First-principles data

Formula, Symmetry, System, Theory, Result, experiment
Co1 Gd2 Sn4, "Amm2, no. 38", -, r2SCAN meta-GGA, bulk modulus 69 GPa, -
RhZn, Pm-3m, -, r2SCAN meta-GGA, density 10.50 g/cm³; signed distance to the hull of all other phases (positive above) -40 meV atom⁻¹; E_coh per atom 3.89 eV/atom; N(EF) 0.47 per eV per atom, -
Ba1 C2 N2 S2, "C2/c, no. 15", -, r2SCAN meta-GGA, magnetization M 0.00 μB per atom, -
Cu1 Fe1 O5 P1, "Pnma, no. 62", -, r2SCAN+U, bulk modulus 152 GPa, -
Li2 Se3 Si1, "Cmc21, no. 36", -, r2SCAN meta-GGA, modulus of rigidity 15 GPa; Young's modulus E 39 GPa, -
LaAu3In4, P4/mmm, (101) surface, r2SCAN meta-GGA, surface energy per unit area 0.86 J m⁻², -
B2 C1 La1 Rh2, "I4/mmm, no. 139", -, r2SCAN meta-GGA, modulus of rigidity 62 GPa; Young's modulus E 169 GPa, -
Ge1 O2 Sc2, "I4/mmm, no. 139", -, r2SCAN meta-GGA, density 4.08 g/cm³; signed distance to the hull of all other phases (positive above) 249 meV atom⁻¹; E_coh per atom 6.08 eV/atom; N(EF) 0.24 per eV per atom, -
Cu2 S3 Si1 (010), "Cmc21, no. 36", -, r2SCAN+rVV10, surface energy per unit area 0.56 J m⁻², -
CaLaMgTaO6, Pc, -, r2SCAN meta-GGA, modulus of rigidity 84 GPa; Young's modulus E 213 GPa, -
Ag2InGaTe4, I-4, -, HSE06 hybrid DFT, calculated energy gap 1.13 eV, "AgGa0.5In0.5Te2 (alloy, I-42d): band gap 1.12 eV (film, 295 K, optical absorption edge)"
antiperovskite Ti3InC, Pm-3m, -, r2SCAN meta-GGA, density 5.93 g/cm³; signed distance to the hull of all other phases (positive above) -10 meV atom⁻¹; E_coh per atom 5.46 eV/atom; N(EF) 0.63 per eV per atom, -